Computed values

Formula & Space group & System & experiment & Functional & Remark & Result \\
\hline
HgZnSeTe & P$\bar{4}$m2 & cadmium-on-zinc substitution (next to 4 Te), site fraction 1/8 & - & r2SCAN0+SOC & - & computed widest gap near the Fermi level 1.370 eV; computed gap between filled and empty levels 1.370 eV \\
Rb$_{3}$OI & Pm$\bar{3}$m & chlorine-on-iodine substitution, site fraction 1/7 & - & DD-r2SCANH & - & computed widest gap near the Fermi level 3.232 eV; computed gap between filled and empty levels 3.232 eV \\
GeGa$_{4}$Se$_{7}$ & Pc & - & - & GGA-PBEsol & - & computed widest gap near the Fermi level 1.661 eV; computed gap between filled and empty levels 1.661 eV \\
Ga$_{3}$AlP$_{2}$As$_{2}$ & Amm2 & antimony-on-arsenic substitution, site fraction 1/8 & - & r2SCANh & - & computed widest gap near the Fermi level 1.867 eV; computed gap between filled and empty levels 1.867 eV \\
trirutile MgBi$_{2}$O$_{6}$ & - & indium-on-magnesium substitution, 25% In-doped & undoped MgBi2O6 (P42/mnm): optical gap = 1.61 eV (diffuse reflectance) & HSE & - & computed widest gap near the Fermi level 0.511 eV; computed gap between filled and empty levels 0.000 eV \\
InGa$_{5}$PAs$_{5}$ & P2 & beryllium-on-gallium substitution (site 2 of 3), site fraction 1/10 & - & HSE & - & computed widest gap near the Fermi level 1.467 eV; computed gap between filled and empty levels 0.000 eV \\
layered lithium niobite & - & - & - & HISS & - & computed widest gap near the Fermi level 2.744 eV; computed gap between filled and empty levels 2.744 eV \\
BaAl$_{2}$Ti$_{2}$O$_{8}$ & P$\bar{3}$ & - & - & HSE & - & computed widest gap near the Fermi level 6.566 eV; computed gap between filled and empty levels 6.566 eV \\
RbMgH$_{2}$F & P4/mmm & neutral hydrogen self-interstitial, 40-atom supercell & - & r²SCAN & - & computed widest gap near the Fermi level 3.459 eV; computed gap between filled and empty levels 0.000 eV \\
SnSSe & - & antimony-on-sulfur substitution in a sheet, site fraction 1/12 & - & HSE12 & - & computed widest gap near the Fermi level 1.194 eV; computed gap between filled and empty levels 1.194 eV; net spin moment of the cell 1 μB; largest spin moment on one atom 0.379 μB \\
BaIn$_{2}$Te$_{4}$ & Cccm & bismuth-on-tellurium substitution (site 1 of 2), site fraction 1/16 & - & HSE & - & computed widest gap near the Fermi level 0.909 eV; computed gap between filled and empty levels 0.909 eV; net spin moment of the cell 1 μB; largest spin moment on one atom 0.403 μB \\
scheelite-type yttrium orthovanadate & - & phosphorus-on-oxygen substitution, site fraction 1/16 & undoped YVO4 (I41/amd): band gap = 3.7 eV (host lattice of activated phosphor) & HSE & - & computed widest gap near the Fermi level 1.570 eV; computed gap between filled and empty levels 1.570 eV; net spin moment of the cell 1 μB; largest spin moment on one atom 0.375 μB \\
LiYMo$_{3}$O$_{8}$ & P3m1 & nitrogen-on-oxygen substitution (next to 1 Li), site fraction 1/24 & - & HSE & - & computed widest gap near the Fermi level 1.985 eV; computed gap between filled and empty levels 0.000 eV \\
montroydite (mercuric oxide) & Pnma & germanium-on-mercury substitution, site fraction 1/16 & undoped HgO (montroydite, Pnma): band gap = 1.9 eV & HSE & - & computed widest gap near the Fermi level 1.320 eV; computed gap between filled and empty levels 1.320 eV \\
M-yttrium tantalate & C2/c & - & band gap = 5.0 eV (transmittance) & GW (G₀W₀@r2SCAN) & - & computed widest gap near the Fermi level 5.986 eV; computed gap between filled and empty levels 5.986 eV \\
Lu$_{2}$Si$_{2}$O$_{7}$ (lutetium pyrosilicate) & P4$_{1}$2$_{1}$2 & neutral oxygen vacancy (site 3 of 4), 44-atom supercell & undoped Lu2Si2O7 (C2/m): optical gap = 7.15 eV (10 K, exciton peak in synchrotron VUV luminescence excitation) & TASK & - & computed widest gap near the Fermi level 5.833 eV; computed gap between filled and empty levels 5.833 eV \\
Ba$_{2}$CaSnTe$_{4}$ & P2/m & neutral tin vacancy, 32-atom supercell & - & HSE & - & computed widest gap near the Fermi level 1.938 eV; computed gap between filled and empty levels 0.000 eV \\
MgZnO$_{2}$ & Pmma & gallium-on-zinc substitution (site 1 of 2), site fraction 1/8 & Mg0.5Zn0.5O (alloy): band gap = 4.5 eV (film, metastable solid solution) & MS2 & - & computed widest gap near the Fermi level 2.299 eV; computed gap between filled and empty levels 0.000 eV \\
NaAlSe$_{2}$ & I$\bar{4}$2d & bromine-on-selenium substitution, site fraction 1/16 & - & M11 & doubtful & computed widest gap near the Fermi level 4.137 eV \\
NaBaIrH6 & F-43m & Mn substituting for Ir, 1 in 4 & - & LAK & - & computed widest gap near the Fermi level 2.881 eV \\
CsRbK$_{2}$Cl$_{4}$ & P2/m & neutral potassium vacancy (site 2 of 2), 32-atom supercell & - & HSE & - & computed widest gap near the Fermi level 5.996 eV; computed gap between filled and empty levels 0.000 eV; net spin moment of the cell 1 μB; largest spin moment on one atom 0.173 μB \\
Sn3O4 & P21/c & - & Sn3O4 (P21/c): band gap = 2.46 eV (powder, nanostructure, UV-vis diffuse reflectance) & rVV10 & - & computed widest gap near the Fermi level 2.063 eV; computed gap between filled and empty levels 2.063 eV \\
CoGaB$_{2}$O$_{6}$ & R$\bar{3}$ & neutral boron vacancy, 40-atom supercell & - & r2SCAN+rVV10 & doubtful: the run may have ended in a false, metastable or unconverged electronic or spin state & computed widest gap near the Fermi level 0.472 eV; computed gap between filled and empty levels 0.000 eV \\
SnGe$_{2}$Te$_{3}$ & Cm & carbon-on-germanium substitution (site 4 of 4), site fraction 1/12 & - & DD-RSH-CAM & - & computed widest gap near the Fermi level 0.225 eV; computed gap between filled and empty levels 0.225 eV \\